DFT results

With MS0, we obtain for an Al atom occupying an As lattice site in tetragonal As1 Pt5 Zn1 (P4/mmm) (1 out of 4) (remark: doubtful: it includes the strain energy of another functional's geometry) a substitutional energy of -0.74 eV.

Calculations on a (110)-oriented tetragonal Au2 Cu1 Ti1 surface (P4/mmm) (film 8.4 angstroms in thickness) with DFT (LDA) yield a net magnetization of 0.14 μ_B/atom.

Calculations on trigonal S1 Se2 Te3 Zn6 (P3m1) with MACE-MPA-0 (machine-learned potential) yield a Hill shear modulus of 21.20 GPa, an E_Hill of 55.37 GPa, a C11 of 81.02 GPa, a C12 of 33.77 GPa, a C13 of 26.53 GPa and a C33 of 92.88 GPa.

With DFT-r2SCAN, we obtain for a Cd atom occupying an Ag lattice site (site 3 of 3) in trigonal Ag1 Co1 (P3̄m1) (doped with 4.17% cadmium) (remark: doubtful: the cells may differ in a second way, such as a distortion that only some of them made, so their differences needn't come from the stated change) a near-Fermi-level density of states (DOS, window half-width ≈ 0.4 eV) of 0.646 states/eV per atom, an electron spin polarization in an energy window around E_F of -57.07 %, a total magnetization of the cell of 46.12 μB and a largest single-site spin moment (m_max) of 2.091 μB.

With r2SCAN+SOC, we obtain for a (112̄0)-oriented hexagonal As1 Pt1 Sr1 surface (P6̄m2) (film 4.3 angstroms in thickness) (remark: doubtful) a near-Fermi-level density of states (DOS, window half-width ≈ 0.2 eV) of 0.682 states/eV per atom.

With DFT-PBEsol, we obtain for a (112̄0)-oriented hexagonal As1 P2 Ta3 surface (P6̄m2) (film 8.3 angstroms in thickness) a surface energy per unit area of 2.66 J/m2.

In experiments on bulk ScVO4 (I41/amd), the optical gap is 3.49 eV (77 K, lowest band of the luminescence excitation spectrum). Calculations on the (010) surface of ScVO4 (P2/c) (10.4 Å film) with MS1 yield a theoretical direct band gap of 2.726 eV.

With DFT-HSE06, we obtain for orthorhombic Nb1 Si1 Ti1 (Ima2) a theoretical energy band gap of 0.00 eV.

Calculations on tetragonal Ca1 Ge1 Pd2 Si1 (I4mm) with DFT-PBEsol yield an average volume per atom of 17.7 A^3/atom.

With optB88-vdW, we obtain for tetragonal Ag2 Au1 Sn1 (I4̄m2) a near-Fermi-level density of states (DOS, window half-width ≈ 0.4 eV) of 0.257 states/eV per atom.

With DFT-HSE06, we obtain for a neutral Sc-on-Sn antisite defect in trigonal O1 Sc6 Sn2 (P3̄m1) (27-atom supercell, referenced to the pure elements) (remark: doubtful: it includes the strain energy of another functional's geometry) a formation energy of 2.00 eV.

Measurements on MoP (P-6m2) find a band gap of 0 eV (a metal, no gap). With MS0, we obtain for hexagonal MoP a theoretical energy band gap of 0.00 eV.

Calculations on a Te atom occupying a Br lattice site (next to 2 Ca and 1 Mn) in a sheet of Br6 Ca2 Mn1 (1 out of 18) with DFT-r2SCAN (remark: doubtful) yield an IP of 6.25 eV.

With r2SCAN+rVV10, we obtain for a (110)-oriented tetragonal Al2 Cr1 Mn1 surface (P4mm) (film 4.1 angstroms in thickness) a net magnetization of 1.91 μ_B/atom.

Calculations on a (001)-oriented tetragonal C1 N2 Ti6 surface (P4₂/mnm) (film 9.1 angstroms in thickness) with DFT-r2SCAN yield a workfunction of 3.03 eV.

With DFT-PBEsol, we obtain for a (100)-oriented tetragonal Ca1 Ge2 Ir1 Mn1 surface (I4̄m2) (film 4.0 angstroms in thickness) a surface energy per unit area of 1.41 J/m2.

Calculations on rhombohedral O6 Sc3 V1 (R3) with PET-OMat-S (machine-learned potential) yield a transverse sound velocity v_t of the polycrystalline aggregate of 4.251 km s⁻¹ and a θ_D from elastic constants of 625.4 K.

With DFT-HSE06, we obtain for a neutral P vacancy in tetragonal Ga3 N1 P2 (I4̄m2) (30-atom supercell, referenced to the pure elements) (remark: doubtful: it includes the strain energy of another functional's geometry) a formation energy of 2.68 eV.

With optB88-vdW, we obtain for a Pd atom occupying a Rh lattice site (4-fold site) in hexagonal Rh6 Si4 Y1 (P6̄m2) (1 out of 18) a near-Fermi-level density of states (DOS, window half-width ≈ 0.4 eV) of 0.368 states/eV per atom.

With GW (G0W0@r2SCAN), we obtain for trigonal Cd1 Mg2 S6 Zn3 (P31m) a theoretical energy band gap of 3.81 eV.

Calculations on a neutral P vacancy (site 3 of 3) in orthorhombic Al5 As3 Ga1 P3 (Pmm2) (24-atom simulation cell) with DFT-HSE06 yield a theoretical largest energy gap near the Fermi level of 1.056 eV and a theoretical occupied-unoccupied gap of 0.000 eV.

With DFT (LDA), we obtain for orthorhombic Ir1 Rh1 (Pmmn) (remark: doubtful) a Fermi-surface average of v_F of 4.559 10⁵ m/s.

Calculations on a Sb atom occupying a Ge lattice site (9-fold site) in orthorhombic Ge6 Y5 (Cmmm) (1 out of 18) with TM yield a near-Fermi-level density of states (DOS, window half-width ≈ 0.4 eV) of 0.441 states/eV per atom.

With DFT (LDA), we obtain for neutral interstitial H in hexagonal Cu1 Ge2 Mg3 Y3 (P6̄2m) (27-atom simulation cell) a near-Fermi-level density of states (DOS, window half-width ≈ 0.4 eV) of 0.397 states/eV per atom.

With DFT-r2SCAN, we obtain for HfTiV10 (C2/m) an average volume per atom of 14.3 A^3/atom.

Calculations on TaMoWReSe8 (Pmm2) with PBEsol+SOC yield a near-Fermi-level density of states (DOS, window half-width ≈ 0.4 eV) of 0.414 states/eV per atom.

Calculations on an Al atom occupying a Pt lattice site (site 2 of 2) in trigonal Cu7 Pt4 Rh1 (P3̄m1) (doped with 6.25% aluminum) with DFT-HSE06 yield a near-Fermi-level density of states (DOS, window half-width ≈ 0.4 eV) of 0.380 states/eV per atom.

With DFT-HSE06, we obtain for the (010) surface of CaPb2Te3 (Immm) (16.0 Å film) an average nearest-neighbour interatomic distance of 3.137 Å, an extent of the slab's atomic coordinates along the surface normal of 13.02 Å and a closest atom–atom distance of 3.060 Å.

With HSE12s, we obtain for the (11-20) surface of CaAuAs (P-6m2) (19.5 Å film) a workfunction of 3.90 eV.

Calculations on a (110)-oriented tetragonal Mg4 Pt5 Ti1 surface (P4/mmm) (film 6.2 angstroms in thickness) with DFT-r2SCAN yield an average nearest-neighbour interatomic distance of 2.665 Å, an extent of the slab's atomic coordinates along the surface normal of 4.618 Å and a closest atom–atom distance of 2.557 Å.

With HISS, we obtain for the (110) surface of Mg2Si3O8 (C2/m) (9.4 Å film) a theoretical energy band gap of 7.14 eV.

Calculations on neutral interstitial O in cubic Co1 Pd1 Sc1 Zn1 (F4̄3m) (32-atom simulation cell) with DFT-r2SCAN yield a near-Fermi-level density of states (DOS, window half-width ≈ 0.4 eV) of 0.439 states/eV per atom.